At the r²SCAN level, the (3-1-21) surface plane of MnW6O12 in R-3 shows a surface energy of 1.5 J/m².
According to HSE06, silver sulfide in P2_12_12_1 has a volume of 19 Å³ per atom. Measurements on Ag2S (P21/c) find a volume of 18.90 Å³/atom (diffraction).
According to r²SCAN+rVV10, Ca2Mg4AsP3 in P-3m1 has a shear modulus of 45 GPa and a Young's modulus of 109 GPa.
At the r²SCAN+rVV10 level, a silicon dopant on a phosphorus site in ZnGaAlGeP4 in I-4 shows a room-temperature width of the acceptor's emission band of 0.29 eV and a defect's Huang-Rhys factor of 7.8.
According to r²SCAN+rVV10, KNaBiS2 in P-1 has a calculated band gap of 1.4 eV.
According to r²SCAN+rVV10, Rb11Na6MoBi5Cl in P31m (remark: the magnetic order is undecided) has a net magnetic moment of 0.2 μB per atom.
According to HSE06, Ag5InGa24Se40 in P1 has a calculated band gap of 1.7 eV.
At the HSE06 level, pyrochlore gadolinium pyrogermanate shows a calculated band gap of 4.7 eV.
At the r²SCAN+rVV10 level, HgBe4Te5 in I-4 shows a density of 5.93 g/cm³, an energy above competing phases of 18 meV/atom and a cohesive energy of 3.25 eV/atom.
At the r²SCAN level, BaTi4O3N3 in I4/mmm shows a surface energy of the lowest termination of the easiest face of 0.46 J/m² and a work function of the lowest termination of the easiest face of 0.95 eV.
At the DD-RSH-CAM with spin-orbit coupling level, HgVO3 in P-1 shows a calculated band gap of 3.2 eV.
At the r²SCAN level, Li4Zn2GaNbS8 in P-42m shows a shear modulus of 16 GPa and a Young's modulus of 41 GPa.
According to HSE06, as a correction to r²SCAN+rVV10, the (0001) surface of MoB6O12 in R-3 has an ionisation energy by HSE06 of 9.03 eV and an electron affinity by HSE06 at the most stable face of 4.85 eV.
According to HSE06+D3, antimony selenide in P2_1/c has a formation energy of -0.2 eV per atom. As measured, Sb2Se3 (Pnma) has a formation enthalpy of -128 kJ/mol (at 298.15 K, by direct synthesis calorimetry).
At the the study of adsorption in HSE06+D4 (starting from r²SCAN's structures) level, the (010) surface plane of AgCuMgSiS4 in Pc shows an adsorption energy of CO by HSE06+D4 of -0.56 eV.
At the r²SCAN level, a native sodium interstitial in Na2CaAl2SiO4(PO4)2 in I4_1/acd shows a binding energy of one added Na atom of -4.79 eV, a voltage for one added Na atom of -4.79 V, a volume that one added Na atom takes up of 15.9 Å³, a change of the cell's net moment with one Na atom added of 0.00 μB and a voltage at which the first Na enters of -4.79 V.
According to r²SCAN+rVV10, against HSE06's band edges, a phosphorus dopant on a sulfur site in KAsS2 in R-3 has a defect's acceptor level, above the valence-band top of 1.04 eV, a defect's deepest level, from the nearer band edge of 1.04 eV, a peak energy of the acceptor's emission of 1.21 eV and a defect's classical barrier to capture of 0.99 eV.
At the r²SCAN level, the (301) surface plane of NbMnCo in Imma shows a surface energy of 2.8 J/m².
At the r²SCAN level, Ca2BiSbO6 in P2_1/c shows a net magnetic moment of 0.0 μB per atom.
According to r²SCAN+rVV10, Cs2LaNdSe4 in P2/m (remark: 4f moments left out) has a net magnetic moment of 0.0 μB per atom.
According to r²SCAN+rVV10, KCuS in Cmcm has a formation energy of -0.8 eV per atom.
According to DD-RSH-CAM with spin-orbit coupling, K2ScSbSe4 in R-3m has a calculated excess of the least direct gap over the band gap by DD-RSH-CAM of 0.52 eV.
According to r²SCAN, Lu7NiPt16Cu8 in I4/mmm has a largest atomic moment of 1.22 μB, a magnetisation of 0.00 T, a size of the spin polarisation at Fermi level of 0.00 % and a lead of parallel spins over the best other order of -13.3 meV per magnetic atom.
At the r²SCAN level, NiCuZn2 in P4/mmm shows a volume of 12 Å³ per atom.
At the r²SCAN+rVV10 level, CsB3H in I4/mmm shows a formation energy of -0.3 eV per atom.
At the r²SCAN level, the (010) surface of Ba5P3 in Cmcm (remark: on (010), C next to Ba, H to P) shows an energy of CH4's fragments side by side in r2SCAN of 0.03 eV.
At the r²SCAN level, YIr3 in Pbcm shows a volume of 18 Å³ per atom.
At the a search for hops corrected in HSE06 (with a learned potential, which alone relaxed some or all structures) level, Li20Al4H7F25 in R3 shows a migration barrier for Li by vacancies in all three directions, by HSE06 of 0.22 eV.
At the r²SCAN level, GdAl7Nb8O32 in Pm shows a formation energy of -3.1 eV per atom.
According to r²SCAN+rVV10, the neutral tungsten vacancy in Sn2W8Se13S16 in P-1 has a change of the net moment by a vacancy of 0.00 μB.
At the r²SCAN, against HSE06's band edges level, a copper interstitial defect in dysprosium tungstate in R-3c (remark: 4f levels left out) shows a defect's donor level, below the conduction-band bottom of 1.03 eV, a defect's acceptor level, above the valence-band top of 5.29 eV and a defect's deepest level, from the nearer band edge of 1.43 eV.
According to HSE06, tetragonal yttrium tantalate in I4_1/a has a calculated band gap of 6.1 eV. In the lab, YTaO4 (phase not stated) shows an optical gap of 5.0 eV (luminescence excitation spectrum).